First-principles data

When Li₃PO₄ (P3̄m1) is calculated with HSE06+D3(BJ), the calculated min. direct gap is 7.569 eV. Measurements on Li3PO4 (Pnma) find an optical gap of 8.16 eV (single crystal, 293 K, optical absorption edge at K = 100 cm-1).
We ran PBEsol on Rh₃PdGa₂ (P3̄m1) and found that its compression modulus is 220 GPa.
We ran WC on MnRu (P4/mmm) and found that its mean density of states in a window of roughly ±0.4 eV centred on EF is 1.135 states/eV per atom and its maximum site-projected spin moment is 1.557 Bohr magnetons.
When BAl₃P₃As (Pm) is calculated with PBEsol, the isotropic aggregate VP is 7.450 km/s, the transverse sound velocity vt of the polycrystalline aggregate is 4.220 km/s and the elastic-constant Debye temperature TD is 527.5 K.
We ran r2SCAN on PdPtF₆ (R3̄) (+1% uniaxial strain along [0001]) and found that its cell volume per atom is 13 Å³/atom. Measurements on unstrained PdPtF6 (R-3) find a volume of 13.11 Å³/atom (diffraction).
We ran HSE06 on Na2LiLu3S6 (C2/m) and found that its calculated band gap is 3.2 eV.
We ran EV93 on BaSrMgMoO₆ (F4̄3m) and found that its calculated band gap is 2.3 eV.
When Hf2Co (I4/mcm) is calculated with HSE06, the wavenumber of the lowest-lying optical phonon at the Brillouin zone centre (negative if imaginary) is 73.95 cm^-1.
We ran r2SCAN on Co₂Fe₃ (C2/m) (-2.4% biaxial strain in the (001) plane) and found that its lattice parameter along the a axis is 11.41 angstrom, its b is 3.910 angstrom, its lattice parameter c is 2.500 angstrom, its ρ_calc is 8.568 g/cm3, its mean nearest-neighbor separation is 2.392 angstrom and its shortest Fe–X distance (X in the first shell) is 2.387 angstrom.
We ran MS2 on Ga₃Al₃N₄As₂ (P3m1) (remark: doubtful: it includes the strain energy of another functional's geometry) and found that its ΔEf is -0.4 eV per atom.
When ScLuTe₃ (Cmc2₁) is calculated with HSE06+D3(BJ), the cell volume per atom is 30 Å³/atom.
When GaBrI₂ (C2/m) is calculated with HSE06+D3, the lattice parameter along the a axis is 13.45 angstrom, the b is 8.070 angstrom, the lattice parameter c is 8.086 angstrom, the ρ_calc is 3.793 g/cm3, the mean nearest-neighbor separation is 2.477 angstrom and the angle β between the conventional lattice vectors a and c is 126.4 deg.
When AgHgPTe₄ (Pc) is calculated with DD-RSH-CAM, the calculated min. direct gap is 1.050 eV.
When NbMo₂Al₉ (Fmmm) is calculated with SCAN, the mean density of states in a window of roughly ±0.4 eV centred on EF is 0.394 states/eV per atom.
When SrThF6 (Fm-3m) is calculated with PBEsol, the calculated min. direct gap is 6.988 eV.
When V₄Fe₅CoAl₂ (I4/mmm) is calculated with r2SCAN (remark: doubtful), the calculated band gap is 0.0 eV.
When NiO₂ (P6₃mc) (+0.75% biaxial strain in the (0001) plane) is calculated with r2SCAN+D3(BJ), the wavenumber of the lowest-lying optical phonon at the Brillouin zone centre (negative if imaginary) is 36.49 cm^-1.
When LaSbO₄ (Cmmm) is calculated with PBEsol, the transverse sound velocity vt of the polycrystalline aggregate is 2.995 km/s and the elastic-constant Debye temperature TD is 407.4 K.
We ran HSE06 on ScGaAl2N4 (Cmmm) (+1.5% uniaxial strain along [100]) and found that its distance from Al to its farthest first-shell neighbor is 2.127 angstrom and its mean ε_trans is -0.308 %.
We ran r2SCAN on ScTe (P63/mmc) (at 1.5 GPa) and found that its lattice parameter along the a axis is 4.099 angstrom, its lattice parameter c is 13.68 angstrom, its ρ_calc is 5.761 g/cm3, its mean nearest-neighbor separation is 2.898 angstrom, its shortest Sc–X distance (X in the first shell) is 2.876 angstrom and its distance from Sc to its farthest first-shell neighbor is 2.963 angstrom. As measured, ScTe (P63/mmc) at ambient pressure has a = 4.097, c = 13.602 Å (293 K, diffraction). As measured, ScTe (hexagonal, P63/mmc) at ambient pressure has a density of 5.65 g/cm³ (298 K).
When Ba₂PbSnO₆ (C2/m) is calculated with mTASK, the electron effective mass is 0.27 m₀.
We ran PET-OMAD-S (machine-learned potential) on Mo₆AlGe (Pm3̄) and found that its transverse sound velocity vt of the polycrystalline aggregate is 3.713 km/s and its elastic-constant Debye temperature TD is 500.4 K.
When MgBeSn₂As₄ (I4̄) is calculated with SOGGA11, the harmonic mean of the directional hole effective masses is 0.141 m₀.
We ran r2SCAN on Ti₃Ni₂Zn₃ (P6̄2m) and found that its ΔEf is -0.3 eV per atom.
We ran PBEsol on Ca₄BiTe₂Br (I4/mmm) (remark: doubtful) and found that its relative permittivity εr (electronic contribution, averaged over directions) is 7.674 and its long-wavelength refractive index n∞ averaged over polarisation directions is 2.770.
We ran HSE06 on Cu₃Ir (I4/mmm) and found that its ΔEf is 0.2 eV per atom.
We ran LDA on chalcopyrite AgTlSe2 (I-42d) (remark: doubtful: it includes the strain energy of another functional's geometry) and found that its ΔEf is -0.1 eV per atom.
We ran PET-OMat-S (machine-learned potential) on Mn₂AlSi (I4mm) and found that its compression modulus is 156 GPa.
We ran PBEsol on MoB3 (R-3m) (+2.4% biaxial strain in the (0001) plane) and found that its mean density of states in a window of roughly ±0.2 eV centred on EF is 0.120 states/eV per atom, its E_strained − E_unstrained is 18.86 meV per atom and its mean in-plane stress σ∥ (positive = tensile) is 13.48 GPa.
We ran HSE06 on Zr₂Co₃Al (R3̄m) and found that its ΔEf is -0.1 eV per atom.
When α-Mg₃Sb₂ (+0.5% uniaxial strain along [0001]) is calculated with HSE06, the calculated band gap is 0.6 eV. Measurements on unstrained Mg3Sb2 (α, P-3m1) find a band gap of 0.82 eV (298 K).
We ran r2SCAN on Be₃As₂ (P6₃/mmc) and found that its wavenumber of the lowest-lying optical phonon at the Brillouin zone centre (negative if imaginary) is -242.0 cm^-1, its relative permittivity εr (electronic contribution, averaged over directions) is 9.860, its long-wavelength refractive index n∞ averaged over polarisation directions is 3.140 and its optical birefringence (extraordinary minus ordinary) is 0.250.